{"compound": "barium vanadium trisulfide (BaVS3)", "space_group": "Cmc2_1", "measured": "volume 21.73 Å³/atom (diffraction)", "method": "GGA-PBE", "volume per atom [Å³/atom]": 22.3}
{"compound": "Ag2CdSI2", "space_group": "Cmc2_1", "method": "HSEsol", "volume per atom [Å³/atom]": 30.7}
{"compound": "Au4P2S6", "space_group": "P-1", "method": "rev-vdW-DF2", "volume per atom [Å³/atom]": 22.8}
{"compound": "HoSI", "space_group": "R-3m", "method": "GGA-PBE", "volume per atom [Å³/atom]": 34.2}
{"compound": "Tl2Cd2Te3", "space_group": "C2/m", "method": "r²SCAN", "volume per atom [Å³/atom]": 35.8}
{"compound": "Np2SnO2", "space_group": "I4/mmm", "method": "GGA-PBE", "volume per atom [Å³/atom]": 19.4}
{"compound": "SrBe2F6", "space_group": "P2", "method": "r²SCAN", "volume per atom [Å³/atom]": 12.5}
{"compound": "Sr3Co2WO9", "space_group": "P1", "method": "r²SCAN+U", "volume per atom [Å³/atom]": 11.8}
{"compound": "Ni2Sc9Te8", "space_group": "P-3m1", "method": "r²SCAN", "volume per atom [Å³/atom]": 23.9}
{"compound": "HSi2O3Br", "space_group": "P1", "method": "rev-vdW-DF2", "volume per atom [Å³/atom]": 18.5}
{"compound": "K2Pu3O10", "space_group": "I4/mmm", "method": "r²SCAN", "volume per atom [Å³/atom]": 15.1}
{"compound": "U2Fe2Sn", "space_group": "P4/mbm", "measured": "volume 18.34 Å³/atom (diffraction)", "method": "r²SCAN", "volume per atom [Å³/atom]": 18.8}